Computed values

rubidium calcium arsenide (RbCaAs) (P4/nmm, #129) was studied in DFT (PBEsol), where its softest optical mode frequency at q = 0 (negative if unstable) equals 46.06 cm^-1, its mean κ_lat (T = 300 K) equals 1.470 W/m-K, its phonon thermal conductivity κ_ph in the plane normal to c at room temperature equals 1.782 W/m-K, its lattice contribution to the c-axis thermal conductivity at room temperature equals 0.846 W/m-K and its mean κ_lat of the monoisotopic crystal at room temperature equals 1.485 W/m-K.

F6SiTl2 (Fm-3m, #225) was studied in HSE06@PBE, where its computed VBM–CBM gap equals 6.0 eV.

In the lab, unstrained RuAl (Pm-3m) shows a resistivity of 14.3 μΩ cm (polycrystal, 300 K, van der Pauw). B2 RuAl (Pm-3m) (-1% biaxial strain in the (001) plane) was studied in DFT (PBEsol), where its ρ(300 K) equals 7 μΩ·cm.

barium magnesium sulfide (Ba3MgS4) (Pm-3m, #221) was studied in PET-OMAD-S (machine-learned potential), where its volume per atom equals 29 Å^3/atom.

rocksalt BrNa (Fm-3m, #225) was studied in WC, where its direction-averaged hole mass m_h (harmonic mean) equals 0.963 m₀.

Within DFT (PBEsol), GeSi3 (R3m) is found to have a volume per atom of 21 Å^3/atom.

barium magnesium antimonide (BaMg2Sb2) (P-3m1, #164) (+1.6% biaxial strain in the (0001) plane, other dimensions held) was studied in DFT (PBEsol), where its computed VBM–CBM gap equals 0.8 eV.

Within DFT (r2SCAN), AlB2-type B2Mg (P6/mmm, #191) (-0.8% biaxial strain in the (11-20) plane) (remark: without LO-TO splitting) is found to have a top zone-centre optical mode of 717 cm^-1.

Experiment gives unstrained La2O2S (P-3m1) a volume of 19.70 Å³/atom (diffraction). Within PBE+D3(BJ), hexagonal La2O2S (+0.8% biaxial strain in the (0001) plane) is found to have a volume per atom of 20 Å^3/atom.

MoWC2 (P-6m2) (on the lattice of TaWC2) was studied in DFT (PBEsol), where its ab-plane electron-phonon resistivity at room temperature equals 10.73 μΩ·cm, its phonon-limited electrical resistivity ρ_c at room temperature equals 15.70 μΩ·cm, its λ_ep equals 0.176 and its mean free path l_e of conduction electrons at room temperature equals 19.25 nm.

AlAs2B (P-4m2, #115) was studied in DFT (PBEsol) (remark: doubtful), where its effective mass of electrons equals 0.42 m₀.

As measured, unstrained AuAl2 (Fm-3m) has a Debye temperature of 192 K (from 197Au recoil-free fraction, Mössbauer recoil-free fraction). Within DFT (PBE), intermetallic AuAl2 (Fm-3m, #225) (on the lattice of PtAl2) is found to have a C44 of 51.98 GPa, a Poisson's ratio (Hill) of 0.365, a polycrystalline longitudinal sound velocity of 4.905 km/s, a transverse elastic wave velocity in the polycrystal of 2.260 km/s and a Debye temperature from elastic constants of 292.0 K.

Experimentally, GeMgN2 (Pna21) has a band gap of 4.28 eV (film, optical transmittance). GeMgN2 (P3m1, #156) (+0.8% biaxial strain in the (0001) plane) was studied in GW (G0W0@PBEsol), where its computed smallest direct gap equals 1.157 eV.

In the lab, SnAu5 (R32) shows a volume of 17.88 Å³/atom (diffraction). intermetallic SnAu5 (F-43m, #216) was studied in DFT (PBEsol), where its volume per atom equals 19 Å^3/atom.

Within DFT (r2SCAN), famatinite In0.25Ga0.75As is found to have a volume per atom of 24 Å^3/atom.

zirconium vanadium carbide (ZrVC2) (P4/mmm, #123) was studied in SevenNet-l3i5 (machine-learned potential), where its volume per atom equals 11 Å^3/atom.

C2SiZr (P3m1, #156) (+2.4% uniaxial strain along [11-20]) was studied in PW91 (remark: doubtful), where its effective mass of electrons equals 0.30 m₀.

In the lab, CaSi (Cmcm) shows a density of 2.39 g/cm³ (orthorhombic, 298 K) and a = 4.59, b = 10.795, c = 3.91 Å (diffraction, on the paper's own axes). Within DFT (PBEsol), CrB-type CaSi (Cmcm, #63) is found to have a crystallographic density D_x of 2.459 g/cm3, a mean nearest-neighbor separation of 2.739 Å, a length of lattice vector a of 4.471 Å, a b-axis length of 10.65 Å, a c of 3.864 Å and an avg. NN distance at the Ca site (15 neighbors) of 3.436 Å.

In experiments on unstrained InN (P63mc), the volume is 15.39 Å³/atom (diffraction). Within DFT (r2SCAN), wurtzite InN (P63mc, #186) (+3.6% biaxial strain in the (0001) plane) is found to have a volume per atom of 16 Å^3/atom.

intermetallic TaWMo2 (Cmm2, #35) was studied in DFT (LDA) (remark: doubtful: it includes the strain energy of another functional's geometry), where its ΔE_f equals -0.1 eV per atom.

gallium aluminum phosphide (GaAl2P3) (I-4m2, #119) was studied in DFT (PBEsol), where its length of lattice vector a equals 3.863 Å, its c equals 16.37 Å, its crystallographic density D_x equals 2.945 g/cm3 and its mean nearest-neighbor separation equals 2.364 Å.

V2TaNbC4 (P4/mmm) was studied in DFT (PBEsol), where its softest optical mode frequency at q = 0 (negative if unstable) equals 124.3 cm^-1.

ordered Mg0.5Cd0.5S (P-4m2, #115) (+1% biaxial strain in the (001) plane) was studied in HSE06@PBE, where its computed VBM–CBM gap equals 3.1 eV.

Measurements on BO4P (I-4) at ambient pressure find a volume of 10.38 Å³/atom (diffraction). cristobalite-like BO4P (at 3 GPa) was studied in DFT (PBEsol), where its volume per atom equals 10 Å^3/atom.

Within PET-OMat-S (machine-learned potential), ordered AlP0.25As0.75 (R3m, #160) is found to have a VRH shear modulus G of 40.92 GPa, a Young's modulus (Voigt–Reuss–Hill average) of 103.0 GPa, a C11 of 132.4 GPa, a C12 of 44.16 GPa, a C13 of 35.48 GPa and a C33 of 142.8 GPa.

Experiment gives AlTi (phase not stated) at ambient pressure a band gap of 0 eV (metallic, no gap). gamma-AlTi (at 8 GPa) was studied in DFT (LDA), where its computed VBM–CBM gap equals 0.0 eV.

As measured, AlSb (F-43m) has a hole mass of 0.4 m_e. Within LAK, aluminum antimonide (AlSb) (F-43m, #216) is found to have a direction-averaged hole mass m_h (harmonic mean) of 0.193 m₀.

Experimentally, Nb (Im-3m) at ambient pressure has a band gap of 0 eV (a metal, no gap). Within DFT (r2SCAN), Nb (Im-3m) (at 6 GPa) is found to have a computed VBM–CBM gap of 0.0 eV.

ordered Mg0.5Zn0.5Te (P-4m2, #115) (-4.5% biaxial strain in the (001) plane) was studied in DFT (PBEsol), where its B_0 equals 51 GPa.

Within PET-OMat-S (machine-learned potential), Nowotny–Juza LiPZn is found to have a ΔE_f of -0.6 eV per atom.

Within PET-MAD-S 1.6 (machine-learned potential), delafossite AgInO2 (+1.2% biaxial strain in the (0001) plane) is found to have a strain-induced change in total energy of 2.531 meV per atom and an average in-plane stress (tensile positive) of 2.244 GPa.

Within DFT (PBEsol), C15 TaV2 (Fd-3m) (+3% biaxial strain in the (001) plane, other dimensions held) is found to have a mean nearest-neighbor separation of 2.667 Å, a shortest bond length from V to its first coordination sphere of 2.531 Å and a d_max from V to its first coordination shell of 2.568 Å.